Computed values

With MACE-MPA-0 (machine-learned potential), we obtain for TaWCo3Cu (R3m) (remark: without LO-TO splitting) a top zone-centre optical mode of 368 cm^-1. Calculations on Hf3Ga5 (Pmmm) with SevenNet-l3i5 (machine-learned potential) yield a lowest zone-center optical phonon frequency (negative if imaginary) of 59.03 cm^-1. Measurements on Ag2GeS3 (Cmc21) find a = 11.79, b = 7.075, c = 6.342 Å (powder XRD refinement, on the paper's own axes). Measurements on unstrained Ag2GeS3 (orthorhombic, Cmc21) find a density of 4.82 g/cm³ (experimental). With hybrid DFT (HSE06), we obtain for Ag2GeS3 (Cmc2_1) (uniaxial [010] strain of -1.2%) a lattice parameter along the a axis of 12.02 Å, a b-axis length of 6.972 Å, a unit cell dimension c of 6.460 Å, a mass density of 4.720 g/cc, a ⟨d_NN⟩ of 2.309 Å and a shortest bond length from Ag to its first coordination sphere of 2.535 Å. Calculations on WMo2TaO8 (P2/m) (+2.25% shear strain between [100] and [001]) with WC yield an average DOS within approximately ±0.4 eV of the Fermi level of 0.429 states/eV per atom. Calculations on Cd2CoC10N4O8H14Cl4 (P-1) with hybrid DFT (HSE06) yield a theoretical electronic band gap of 3.70 eV. With DFT (PBEsol), we obtain for NbSn (R-3m) a formation energy per atom of 0.04 eV/atom. Calculations on Mg2PAs3 (Cmc2_1) with GAM yield a formation energy per atom of 0.07 eV/atom. With DFT-LDA, we obtain for ReFe2Si (Fm-3m) (remark: doubtful: it includes the strain energy of another functional's geometry) a formation energy per atom of -0.13 eV/atom. Calculations on C8H6N2O2S4 (P-1) (under 6 GPa pressure) with HSE06+D3 yield an electron band mass of 0.51 m0. With WC, we obtain for Ge4SSe2Te (P2/m) (remark: doubtful: it includes the strain energy of another functional's geometry) a formation energy per atom of -0.23 eV/atom. Calculations on Cs2ScI5 (P4/mmm) (uniaxial [001] strain of -1.5%) with MS-PBEl yield a V/N of 55.8 Å3/atom. With DFT (PBEsol), we obtain for C4H7I2NS2 (Cc) (+2.4% uniaxial deformation along [010], cell otherwise fixed) (remark: without LO-TO splitting) a top zone-centre optical mode of 3056 cm^-1. Calculations on MnCd2 (P4/mmm) with DFT-LDA (remark: not the ground state; doubtful: it includes the strain energy of another functional's geometry) yield a formation energy per atom of 0.46 eV/atom. With hybrid DFT (HSE06), we obtain for YNi2Ge2 (I4/mmm) a formation energy per atom of -0.75 eV/atom. Calculations on HfTiTa2Si4 (Pmmm) with hybrid DFT (HSE06) yield an average DOS within approximately ±0.2 eV of the Fermi level of 0.334 states/eV per atom. With HISS, we obtain for Sc4AgNi2Hg (R-3m) an average DOS within approximately ±0.2 eV of the Fermi level of 0.475 states/eV per atom. With hybrid DFT (HSE06), we obtain for Fe2Ir2Co2GaSi (P-4m2) an average DOS within approximately ±0.2 eV of the Fermi level of 0.193 states/eV per atom, a spin polarisation near the Fermi level of 53.79 % and a highest spin moment of any atom of 3.462 Bohr magnetons. Calculations on Co7Ni5 (Pmm2) with N12 yield a magnetic moment per atom of 1.14 Bohr magnetons per atom. Calculations on Nb2PdS4 (C2/m) with DFT (PBEsol) yield a bulk elastic modulus of 109 GPa. With HISS, we obtain for CoPt3Ni2Si3 (Imm2) (uniaxial [001] strain of +1%) a V/N of 13.1 Å3/atom. With DFT (r2SCAN), we obtain for Sr2Zn3Ga4Pb (P-4m2) a theoretical electronic band gap of 0.00 eV. Calculations on Ca2CuGe2 (C2/m) (uniaxial [100] strain of -0.5%) with DFT (PBEsol) yield a V/N of 20.6 Å3/atom. Calculations on FeCoPtPd (Pmmm) with MS2 yield an average DOS within approximately ±0.2 eV of the Fermi level of 0.416 states/eV per atom, a Fermi velocity averaged over the Fermi surface of 5.414 10⁵ m/s, a spin polarisation near the Fermi level of -12.97 % and a highest spin moment of any atom of 3.158 Bohr magnetons. Calculations on Rh5Ge (C2/m) with vdW-DF-cx yield an average DOS within approximately ±0.2 eV of the Fermi level of 1.193 states/eV per atom.